With PBEsol, we obtain for brizziite (NaSbO₃) (remark: doubtful) a hole mass (harmonic mean over directions) of 4.422 m_e. With PBEsol, we obtain for CsRbSnF₆ in No. 156 a volume of 18.0 Å³/atom. Calculations on NaBa₃N in No. 194 (+4.5% shear, axes [0001] and [1-100]) with WC yield a calculated band gap of 0.00 eV. Experiment gives unstrained NaBa3N (P63/mmc) a band gap of 0 eV (metallic, no gap). Calculations on Co₃PdFe₂ in No. 156 with MACE-MPA-0 (machine-learned potential) yield a shear modulus (Hill average) of 61.29 GPa, a Young's modulus (Hill average) of 164.5 GPa, an elastic constant C11 of 304.5 GPa, an elastic constant C12 of 134.7 GPa, an elastic constant C13 of 99.83 GPa and an elastic constant C33 of 290.1 GPa. Calculations on ordered Si₀.₅Ge₀.₅ in No. 119 (under uniaxial strain of +2% in the [110] direction) with r²SCAN yield an energy relative to the unstrained cell of 3.269 meV/atom and a uniaxial stress, positive in tension of 2.432 GPa. Calculations on ordered GeHf₀.₅Ti₀.₅O₃ in No. 225 with PBEsol yield a mean electron mass of 0.27 m_e. With PBEsol, we obtain for B3 TiC a bulk modulus of 174 GPa. When TiC (NaCl structure, Fm-3m) is measured, the bulk modulus is 242 GPa (from elastic constants). With PET-MAD-S 1.6 (machine-learned potential), we obtain for ordered Sn₂.₅Ge₀.₅Pb₂ in No. 44 an energy of formation of 0.12 eV/atom.